At the PET-MAD-S 1.6+D3(BJ) (machine-learned potential) level, Bi2S2Se (Immm) shows a formation enthalpy of -0.43 eV/atom.
According to N12, 1T-Li₂NiO₂ has a V/N of 8.2 Å³/atom. Measurements on Li2NiO2 (Immm) find a volume of 9.39 Å³/atom (diffraction).
According to BLYP, an In dopant on a Pd site (next to 8 Ag and 4 Pd) in Pd₄Ag₅ (#12) (1 in 16) (remark: doubtful: it includes the strain energy of another functional's geometry) has a substitutional energy of -0.51 eV.
According to PET-OMAD-S (machine-learned potential), an Al dopant on a Ga site in GaPSe₃Te (#1) (1 in 6) has a substitutional energy of -0.47 eV.
According to DFT-r2SCAN, LaPdGaAl₂ (#44) has a V/N of 20.3 Å³/atom.
According to DFT-HSE06, CaNi₂In₂ (#139) has a N(E) within ~0.2 eV of E_F of 0.455 states/eV per atom.
According to DFT-HSE06, a Sb dopant on a Ti site (site 3 of 3) in PbTi₃O₇ (#11) (1 in 12) has a calculated width of the largest electronic gap close to E_F of 2.573 eV, a calculated gap between the highest occupied and lowest unoccupied levels of 0.628 eV, a net spin magnetization integrated over the cell of 1 μB and a maximum local spin moment of 0.298 μB.
According to DFT-HSE06, a Cu dopant on a Pt site (site 2 of 2) in MgScPt₄Si₂ (#38) (1 in 12) has a N(E) within ~0.4 eV of E_F of 0.217 states/eV per atom.